LiMg4Cu4Ge4 [P-42m] | r2SCAN+rVV10 | atomic volume 16 Å³ per atom
CrRu(BO3)2 [R-3], temperature: 300 | HSE06 (remark: without scattering by spins) | lattice thermal conductivity (LTC) along the highest-LTC direction, HSE06-BTE, 300 K 48.03 W/m·K | directionally averaged lattice thermal conductivity κL of the isotopically pure crystal at room temperature from the HSE06 phonon BTE 47.01 W/m·K | phonon thermal conductivity along a at room temperature from the BTE with HSE06 force constants 48.03 W/m·K | lattice thermal conductivity κb at room temperature from HSE06 BTE calculations 48.03 W/m·K | κL along c at room temperature (HSE06, phonon BTE) 38.76 W/m·K
L10 CoPt [P4/mmm] | r2SCAN | largest local moment 2.20 μB | saturation magnetic polarisation Js 1.07 T | absolute DOS spin polarization at EF 59 % | energy by which FM order is favored over the best competing order 25 meV per magnetic atom [measured: ordered moment = 1.7 μB (for Co, on a powder), net moment = 1.2 μB/atom]
ZrSn2O6 (zirconium tin oxide) [Pmn2_1] | DD-RSH-CAM with spin-orbit coupling | calculated Eg 4.1 eV
Bi2Hg4TaCl2F10 [P1] | a learned potential, on a structure that the potential relaxed and DFT didn't | mean atomic volume of the structure optimised with a machine-learned potential and not with DFT 21.08 Å³ per atom | MLIP formation energy (MLIP-relaxed structure, no DFT relaxation) -1.980 eV atom⁻¹ | ΔE_MLIP vs. competing phases (MLIP-relaxed, not DFT-relaxed) 49 meV per atom
LiSc3O3N [Pm-3m] | PBEsol | K0 191 GPa
FeSi-type RuGe | r2SCAN | theoretical density 10.09 g/cc | cohesive energy 5.35 eV atom⁻¹
KCuAl2Te4 (potassium copper aluminum telluride) [I4_1/acd] | r2SCAN | formation energy per atom -0.6 eV atom⁻¹
β′-molybdenum(VI) oxide [P2_1/c] | r2SCAN | atomic volume 13 Å³ per atom [measured: volume = 13.18 Å³/atom (diffraction)]
InSbSeS2 [P3m1] | optB86b-vdW | calculated smallest direct gap 0.89 eV
mitrofanovite Pt3Te4 | r2SCAN+rVV10 | atomic volume 24 Å³ per atom [measured: volume = 23.21 Å³/atom (diffraction)]
Li2Cu7V3Te12 (lithium copper vanadium telluride) [Cmm2], (111)-oriented surface | r2SCAN (remark: may be polar) | surface energy γ 0.4 J/m²
Ta4CoGe (tantalum cobalt germanide) [P4/mcc] | r2SCAN | net spin moment 0.0 μB/atom
manganese monoboride (110) [I4_1/amd] | r2SCAN | WF 4.8 eV
ScTiCN [P4/mmm], spin-orbit: if heavy | phonons alone in r2SCAN, at 300 K | phonon contribution to the electrical resistivity at room temperature 35.19 μΩ cm | electron MFP at room temperature (r²SCAN, incl. SOC correction if any) 13.1 nm
Ta4WSi3 [I4/mcm] | r2SCAN | net spin moment 0.0 μB/atom